Benchmark for RbHfF5 (P21/c)

Volume
- calculated, r2SCAN+rVV10: 14.61 Å³/atom
- measured: 14.90 Å³/atom (diffraction)